DFT results

orthorhombic cobalt sulfoantimonide (space group Pca2₁) / r2SCAN with spin–orbit coupling / r2SCAN gap with the coupling 0.70 eV; vs lab value: CoSbS (Pbca): band gap 0.62 eV (single crystal, 10 K, absorption edge in optical conductivity)
C14H11N3O2 (space group P-1) / r2SCAN with spin–orbit coupling / r2SCAN gap with the coupling 2.11 eV
monoclinic Li₂U₄W₄O₂₅ (space group C2/c) / r2SCAN with spin–orbit coupling / r2SCAN gap with the coupling 2.05 eV